Calculated properties

| formula | symmetry | system | theory | remark | result | measured |
|---|---|---|---|---|---|---|
| LiAgF₂(100) | #31 | film 6.3 angstroms in thickness | PBE | - | surface energy γ 0.27 J/m² | - |
| HfSiC₂ | #156 | - | PET-OMat-S (machine-learned potential) | - | K0 164 GPa | - |
| 2H-WSe₂ | - | neutral W vacancy, simulation box of 24 atoms | PBE+D3(BJ) | doubtful: the moment doesn't fit the electron count, so bands are partly filled on this k-mesh | computed electronic gap between occupied and empty levels 0.000 eV | - |
| Hf3Zr2S10 | P-3m1 | neutral S vacancy (site 2 of 5), 45-atom cell | PBE+D3(BJ) | - | mean outward NN displacement Δr around the defect 0.314 Å; maximum host-atom displacement Δr_max 0.331 Å | - |
| Mg₂GeSiN₄ | #4 | neutral Mg vacancy (site 1 of 2), 32-atom simulation cell, with respect to the elemental phases | PET-OMat-S (machine-learned potential) | - | formation enthalpy 6.00 eV | - |
| TiVSi4 | Amm2 | (010) surface, 7.0 Å film | r2SCAN | - | work function Φ 4.57 eV | - |
| Ge₃SiO₈ | #12 | Sb on the Si site, 1 out of 4 | r2SCAN | - | unit-cell parameter a 8.821 Å; b 5.735 Å; unit-cell edge length c 4.406 Å; average distance from the dopant site to its 6 nearest neighbors 1.994 Å; per-atom volume change ΔV/V0 4.268 % | - |
| CsLiCrO4 | F-43m | (110) surface, 5.8 Å film | PBE0 | doubtful | computed bandgap 5.16 eV | - |
| As₂Te₃ | - | two-dimensional (2D) nanosheet | HSE06 | - | E_vac − E_VBM 5.12 eV | - |
| NaAg2SbS4 | I-42m | (100) surface, 6.1 Å film | PBE+D3(BJ) | doubtful: it includes the strain energy of another functional's geometry | surface energy γ 0.50 J/m² | - |
| Ga₈Se₇S | - | two-dimensional (2D) nanosheet | PBE+D3 | - | E_vac − E_VBM 5.86 eV | - |
| CdZnO2 | R3m | (11-20) surface, 10.0 Å film | PBEsol | - | conduction band minimum below the vacuum level 4.97 eV | - |
| In₄SbAs₃ | #215 | - | MACE-MPA-0 (machine-learned potential) | - | highest phonon frequency at q = 0 for the cell used in the calculation 198.0 cm^-1; InSb–InAs mixing energy (F-43m endmembers as reference) 14.25 meV atom⁻¹ | - |
| CaH2GeO4 | I-42d | - | r2SCAN | - | D_calc 3.630 g/cc; ⟨dNN⟩ 1.430 Å; unit-cell parameter a 7.090 Å; unit-cell edge length c 6.506 Å; average nearest-neighbor distance around Ca (CN = 8) 2.509 Å | - |
| ScGaN₂(11-20) | #166 | film 6.2 angstroms in thickness | LDA | - | conduction band minimum below the vacuum level 3.32 eV | - |
| MgO | F-43m | - | revPBE | doubtful: it includes the strain energy of another functional's geometry | formation energy -2.43 eV per atom | MgO (Fm-3m): formation enthalpy = -601.6 kJ/mol (298 K, microcrystal) |
| In₂NP(11-20) | #160 | film 7.6 angstroms in thickness | PBEsol | - | surface energy γ 0.56 J/m² | - |
| KMgBi | P4/nmm | (100) surface, 7.3 Å film | HSE06@PBE | - | E_vac − E_VBM 3.88 eV | - |
| CaCdBi₄O₁₂ | #6 | neutral Bi vacancy (site 1 of 2), simulation box of 36 atoms | PBEsol | - | total spin magnetic moment of the cell 5 μB; largest atomic spin magnetic moment 0.615 μB | - |
| low-temperature Mn₄Al₁₁ | - | - | r2SCAN | doubtful: the moment doesn't fit the electron count, so bands are partly filled on this k-mesh | computed electronic gap between occupied and empty levels 0.000 eV | - |
| Ga₄AlAsPSb₃ | #1 | - | PET-MAD-S 1.6+D3(BJ) (machine-learned potential) | - | K0 60 GPa | - |
| SnSi₃O₈ | #10 | Sb on the Si site (site 2 of 2), 1 out of 12 | PBE | doubtful | energy of substitution 5.83 eV | - |
| GaAl₅N₃As₃ | #156 | neutral N vacancy (site 2 of 3), 48-atom simulation cell, with respect to the elemental phases | PBE+D4 | doubtful: it includes the strain energy of another functional's geometry | formation enthalpy 3.10 eV | - |
| InAlN2 | I-42d | neutral N vacancy, 32-atom cell | PBE | - | computed largest gap near EF 1.693 eV; computed electronic gap between occupied and empty levels 0.000 eV | Al0.5In0.5N (alloy, wurtzite, P63mc): optical gap = 2.56 eV (film, sputtered on sapphire, degenerate n-type 10^20-10^21 cm-3, Burstein-Moss shifted) |
| PbCaTi₂O₆ | #25 | - | PBEsol | - | unit-cell parameter a 3.758 Å; b 7.596 Å | - |
| CoAl(10-10) | #166 | film 3.9 angstroms in thickness | revPBE | - | DOS within ~0.2 eV of EF 1.007 states/eV per atom; spin polarisation of the electronic states near the Fermi level -46.03 %; largest atomic spin magnetic moment 1.375 μB | - |
| BaAl₄ | - | (100) surface slab, approx. thickness 9 Å, Zn instead of the outermost Al | PBE | - | work function Φ 3.32 eV | - |
| GaAl₃PAs₃(010) | #8 | film 4.0 angstroms in thickness | HSE06@PBE | - | E_vac − E_VBM 6.05 eV | - |
| Li₃Sb(11-20) | #194 | film 6.8 angstroms in thickness | HSE06@PBE | - | conduction band minimum below the vacuum level 3.14 eV | Li3Sb (hexagonal, P63/mmc): electron affinity = 2.9 eV (n-type photocathode) |
| ThTl₃ | - | (111) surface slab, thickness: approx. 11 Å | PBEsol | doubtful | DOS within ~0.2 eV of EF 0.436 states/eV per atom | - |
| CdZnSe₂(11-20) | #160 | film 8.3 angstroms in thickness | PBEsol | - | computed minimum vertical band gap 1.583 eV | bulk CdZnSe2 (alloy, F-43m): band gap = 2.1 eV (experimental value quoted from Adachi's 2009 compilation) |
| AlBN₂ | - | (11-20) surface slab, approx. thickness 7 Å, As instead of the outermost N | rev-vdW-DF2 | - | conduction band minimum below the vacuum level 3.95 eV | - |